Simulation summary

PET-OMat-S (machine-learned potential) predicts that orthorhombic WNi in No. 25 (remark: without LO-TO splitting) has a highest-frequency Γ mode without LO–TO splitting of 239 cm-1.
GGA-PBE gives monoclinic Ti<sub>3</sub>VSi<sub>4</sub> in No. 6 (on the lattice of HfTi3Si4) a mean nearest-neighbor separation of 2.520 Å and an average V-site bond length (7 nearest neighbors) of 2.642 Å.
PBE+D3(BJ) predicts that SnPtS4 in C2/m (-1.5% uniaxial strain along [001]) has an average electron effective mass of 0.58 m_e.
revPBE predicts that trigonal HfZr<sub>2</sub>N<sub>3</sub> in No. 164 (on the lattice of Zr2TiN3) has a theoretical band gap E<sub>g</sub> of 0.00 eV.
GW (G₀W₀@PBE) gives trigonal YLuO<sub>3</sub> in No. 156 (remark: doubtful: the result may have an error that comes from the set-up or the analysis) a theoretical band gap E<sub>g</sub> of 4.43 eV.
LDA predicts that orthorhombic MgSiO<sub>2</sub>I<sub>2</sub> in No. 25 has an average volume per atom of 18.4 Å3/atom.
PET-OMAD-S (machine-learned potential) gives alpha-Zr in No. 194 a lowest zone-center optical phonon frequency (negative if imaginary) of 66.16 cm-1.
Stillinger-Weber (force field) predicts that trigonal Hg<sub>6</sub>S<sub>3</sub>SeTe<sub>2</sub> in No. 156 (remark: without LO-TO splitting) has a highest-frequency Γ mode without LO–TO splitting of 335 cm-1.
LAK gives tetragonal NbBiPb<sub>2</sub>O<sub>6</sub> in No. 123 a density of states within about 0.2 eV of the Fermi energy of 0.176 states/eV per atom.
mBJ gives NaCrO2 in C2/m a hole conductivity effective mass (directional harmonic mean) of 2.916 m_e and a maximum local spin moment of 2.721 μ_B.
Experimentally, Ta (Im-3m) has a shear modulus of 68.9 GPa (293 K, isotropic aggregate), a Young's modulus of 186 GPa (body-centered cubic, 298 K), a C11 of 265 GPa (bcc, single crystal, 300 K, ultrasonic wave velocity) and a C12 of 160 GPa (bcc, single crystal). r²SCAN predicts that bcc Ta has a density of states within about 0.2 eV of the Fermi energy of 1.254 states/eV per atom, a Fermi-surface average of v<sub>F</sub> of 6.184 10⁵ m/s, a shear modulus (VRH average) of 67.37 GPa, an isotropic Young's modulus in the Voigt–Reuss–Hill (VRH) scheme of 182.1 GPa, an elastic stiffness constant C<sub>11</sub> of 276.5 GPa and an elastic stiffness constant C<sub>12</sub> of 168.9 GPa.
r²SCAN predicts that defect chalcopyrite ZnGa2S4 in I-4 (+1% biaxial strain in the (001) plane) has a strain along the (001) plane normal of -0.965 %.
GGA-PBEsol gives tetragonal SnZrTi<sub>2</sub>O<sub>8</sub> in No. 82 (+2.4% uniaxial strain along [001]) a unit cell dimension a of 4.908 Å, a lattice constant c of 10.77 Å, a crystal density of 5.552 g/cm³, a mean nearest-neighbor separation of 1.892 Å, a minimum first-shell coordination distance d<sub>min</sub> of Ti of 1.842 Å and a maximum first-shell Ti–neighbour separation r<sub>max</sub> of 1.861 Å.
BLYP predicts that orthorhombic Cu<sub>3</sub>Rh in No. 67 (at 4 GPa) has a theoretical band gap E<sub>g</sub> of 0.00 eV.
PBE+D3(BJ) gives trigonal Mo<sub>2</sub>W<sub>2</sub>SSe<sub>7</sub> in No. 156 a theoretical band gap E<sub>g</sub> of 0.56 eV.
PBE+D3 gives Au3Ag3In2 in P-6m2 a density of states within about 0.2 eV of the Fermi energy of 0.345 states/eV per atom.
SevenNet-0+D3(BJ) (machine-learned potential) gives tetragonal ZrHfO<sub>4</sub> in No. 115 an average volume per atom of 11.2 Å3/atom.
GGA-PBEsol predicts that monoclinic Ga<sub>2</sub>In<sub>4</sub>P<sub>3</sub>Sb<sub>3</sub> in No. 8 (-1.6% biaxial strain in the (001) plane) has an average volume per atom of 27.2 Å3/atom.
Experiment gives Mg3P2 (Ia-3) a formation enthalpy of -464 kJ/mol (298 K). PW91 gives trigonal Mg<sub>3</sub>P<sub>2</sub> in No. 164 a formation enthalpy of -0.69 eV atom⁻¹.
WC predicts that ordered Ba$_{0.5}$Ca$_{0.5}$TiO$_{3}$ in #225 (+2.4% (001) biaxial strain, out-of-plane dimension fixed) has a theoretical band gap E<sub>g</sub> of 1.65 eV.
r2SCAN+rVV10 predicts that trigonal WZrSnSe<sub>6</sub> in No. 156 has a density of states within about 0.2 eV of the Fermi energy of 0.217 states/eV per atom.
LDA predicts that α-VNaO<sub>2</sub> (remark: not the ground state) has a net magnetization of 0.49 Bohr magnetons per atom.
GGA-PBEsol predicts that δ-WC (-1.5% biaxial strain in the (0001) plane) has a density of states within about 0.2 eV of the Fermi energy of 0.132 states/eV per atom, a strain energy E<sub>s</sub> of 13.83 meV/atom and a mean biaxial stress (tension positive) of -14.59 GPa.
GGA-PBEsol gives Pt3Ge2 in Cmcm (-2.4% uniaxial strain along [010]) a maximum first-shell Pt–neighbour separation r<sub>max</sub> of 2.937 Å and an average Poisson strain of 1.022 %.
GGA-PBE predicts that orthorhombic FeSbAs in No. 31 (-1% biaxial strain in the (001) plane) has a unit cell dimension a of 3.016 Å, a b-axis length of 5.506 Å, a lattice constant c of 6.288 Å, a crystal density of 8.032 g/cm³, a mean nearest-neighbor separation of 2.435 Å and a minimum first-shell coordination distance d<sub>min</sub> of Fe of 2.379 Å.
HSE06@PBE gives a sheet of In6Se5S (+2.4% biaxial strain in its plane) (remark: doubtful) an electron affinity (EA) of 4.40 eV.
In experiments on MoTe2 (1T' monoclinic, P21/m), a = 6.32, b = 3.469, c = 13.86 Å (single crystal, 300 K, single-crystal X-ray diffraction, on the paper's own axes). In experiments on unstrained MoTe2 (β, monoclinic, P21/m), the density is 7.67 g/cm³. PBE+D3(BJ) predicts that monoclinic MoTe<sub>2</sub> in No. 11 (+1% biaxial strain in the (001) plane) has a unit cell dimension a of 6.398 Å, a b-axis length of 3.505 Å, a lattice constant c of 13.13 Å, a crystal density of 7.938 g/cm³, a mean nearest-neighbor separation of 2.731 Å and a minimum first-shell coordination distance d<sub>min</sub> of Te of 2.699 Å.
GGA-PBEsol predicts that zincblende SiSn has a theoretical E<sub>g</sub>^dir of 0.649 eV.
Experiment gives Pb0.5Sr0.5TiO3 (alloy) an optical gap of 3.55 eV (film). vdW-DF-cx predicts that SrPbTi2O6 in I-42m (+3% biaxial strain in the (001) plane) has a theoretical band gap E<sub>g</sub> of 1.77 eV.
PW91 predicts that ZrGe2SiO8 in P1 (remark: doubtful: it includes the strain energy of another functional's geometry) has a formation enthalpy of -2.32 eV atom⁻¹.
r²SCAN predicts that rhombohedral Pb<sub>2</sub>SSe in No. 166 has a crystal density of 7.782 g/cm³, a mean nearest-neighbor separation of 3.019 Å, a unit cell dimension a of 4.296 Å, a lattice constant c of 21.05 Å and an average Pb-site bond length (6 nearest neighbors) of 3.038 Å.
PET-MAD-S 1.6 (machine-learned potential) gives rhombohedral Al<sub>2</sub>Ti<sub>5</sub>C<sub>3</sub> in No. 166 an average volume per atom of 13.2 Å3/atom.